## triclinic Zn₆VO₄(PO₄)₃ in P1, no. 1
hybrid DFT (HSE06) results
theoretical least direct gap: 5.22 eV

## tetragonal CuZn₂AlS₄ in I-42m, no. 121
hybrid DFT (HSE06) results
theoretical least direct gap: 3.02 eV
density: 3.76 g/cm³
energy above competing phases: 1 meV/atom

## monoclinic Pb₂GeTe₂Se₂ in P2₁/m, no. 11
hybrid DFT (HSE06) results
theoretical least direct gap: 0.35 eV

## rhombohedral B₆As (boron subarsenide) in R-3m, no. 166
hybrid DFT (HSE06) results
theoretical least direct gap: 3.58 eV
theoretical band gap with spin-orbit coupling: 3.40 eV
lab value: band gap 3.47 eV (0 K, photoluminescence at 8-294 K); B6As (R-3m): smallest direct gap 3.46 eV (film, room-temperature spectroscopic ellipsometry)

## tetragonal ordered Sn₀.₅Ge₀.₂₅Si₀.₂₅ in I-42d, no. 122
HSEsol results
theoretical least direct gap: 0.76 eV
theoretical band gap with spin-orbit coupling: 0.63 eV
density: 5.17 g/cm³
energy above competing phases: 90 meV/atom

## tetragonal K₂ZnGeTe₄ in I-42m, no. 121
hybrid DFT (HSE06) results
theoretical least direct gap: 1.29 eV
theoretical band gap with spin-orbit coupling: 0.87 eV

## InGeTe3 in R-3
HSE06+D3 results
theoretical least direct gap: 1.05 eV
theoretical band gap with spin-orbit coupling: 0.74 eV
density: 6.42 g/cm³
energy above competing phases: -27 meV/atom

## orthorhombic BaZnTe₂O₇ in Ama2, no. 40
HSE06+D3 results
theoretical least direct gap: 3.81 eV
theoretical band gap with spin-orbit coupling: 3.79 eV
density: 6.24 g/cm³
energy above competing phases: -18 meV/atom

## monoclinic MgTeO₄ in P2₁/c, no. 14
r2SCANh results
theoretical least direct gap: 3.23 eV
density: 5.42 g/cm³
energy above competing phases: -53 meV/atom

## monoclinic Mg₂HgSe₃ in Cc, no. 9
HSEsol results
theoretical least direct gap: 2.13 eV
theoretical band gap with spin-orbit coupling: 2.01 eV
density: 5.05 g/cm³
energy above competing phases: 26 meV/atom

## tetragonal Sc₃Si₆N₁₁ in P4bm, no. 100
hybrid DFT (HSE06) results
theoretical least direct gap: 3.87 eV

## orthorhombic AgZnInTe₃ in C222₁, no. 20
HSEsol results
theoretical least direct gap: 1.24 eV
theoretical band gap with spin-orbit coupling: 0.97 eV
density: 5.97 g/cm³
energy above competing phases: 9 meV/atom

## orthorhombic BaTi₄O₉ (BT4) in Pmmn, no. 59
hybrid DFT (HSE06) results
theoretical least direct gap: 4.68 eV

## Hg4BeSe5 in I-4
HSE06+D3 results
theoretical least direct gap: 0.70 eV
theoretical band gap with spin-orbit coupling: 0.58 eV
density: 7.96 g/cm³
energy above competing phases: 16 meV/atom

## monoclinic Mg₅VO₆ in C2/m, no. 12
hybrid DFT (HSE06) results
theoretical least direct gap: 3.33 eV
density: 3.94 g/cm³
energy above competing phases: 10 meV/atom

## monoclinic Ag₂TiO₃ (silver metatitanate) in C2/c, no. 15
hybrid DFT (HSE06) results
theoretical least direct gap: 2.70 eV
theoretical band gap with spin-orbit coupling: 2.62 eV